When IrMoSr (space group P4/nmm) is calculated with PET-OMAD-S (machine-learned potential), the K_0 is 76 GPa. When ordered Ba0.5Sr0.5F (space group R-3m) is calculated with HSE06, the K_0 is 35 GPa. We ran PBEsol on Ag2LaSrSi2 (space group P-3m1) and found that its K_0 is 67 GPa. We ran HSE06 on KNa2POS3 (space group Cm) and found that its K_0 is 24 GPa. We ran PBEsol on InPdMg5 (space group P4/mmm) and found that its K_0 is 53 GPa. When AgRu7 (space group P4/mmm) is calculated with HSE12, the K_0 is 277 GPa. When Sn2Rh3Y (space group P6mm) is calculated with PBEsol, the K_0 is 136 GPa. We ran SevenNet-0 (machine-learned potential) on ScMo2Al4 (space group I4/mmm) and found that its K_0 is 130 GPa. We ran PET-OMat-S (machine-learned potential) on Mg2Ba2As2O (space group P63/mmc) and found that its K_0 is 47 GPa. When Mo4VNb3 (space group P4/mmm) is calculated with PBEsol, the K_0 is 234 GPa. When Zn2HgCd2Te5 (space group R3m) is calculated with Stillinger-Weber (force field), the K_0 is 47 GPa. When MoNbW8 (space group P-1) is calculated with PBEsol, the K_0 is 304 GPa. We ran vdW-DF-cx on Bi2Pb3Ca2O2 (space group P-4m2) and found that its K_0 is 52 GPa. We ran HSE06 on ZnPtCa2 (space group Amm2) and found that its K_0 is 44 GPa. When ZnInAsS (space group R3m) is calculated with PBEsol, the K_0 is 61 GPa. We ran HSE06 on CaMgTi4O8 (space group Amm2) and found that its K_0 is 201 GPa. We ran PET-OMat-S (machine-learned potential) on In7N3Sb4 (space group R3) and found that its K_0 is 58 GPa. We ran PBEsol on TiVTa6 (space group P4/mmm) and found that its K_0 is 191 GPa. We ran PET-OMat-S (machine-learned potential) on CaMn2Sb2 (space group P21/m) (remark: doubtful: it relaxed to a cell whose proportions differ from the given one's by over 8%) and found that its K_0 is 42 GPa. When CaMn2Sb2 (P-3m1) is measured, the bulk modulus is 42 GPa (single crystal, single-crystal XRD in a diamond anvil cell below 5.4 GPa). We ran PET-MAD-S 1.6 (machine-learned potential) on MgCd2Zn3O6 (space group P3m1) and found that its K_0 is 123 GPa. When AlRbSbH (space group R3m) is calculated with PBEsol, the K_0 is 28 GPa. We ran PBEsol on BiCdCaNa (space group F-43m) and found that its K_0 is 32 GPa. We ran PBEsol on VNb2Ta2N5 (space group P3m1) and found that its K_0 is 347 GPa. When Zn6S5Te (space group P3m1) is calculated with PBEsol, the K_0 is 71 GPa.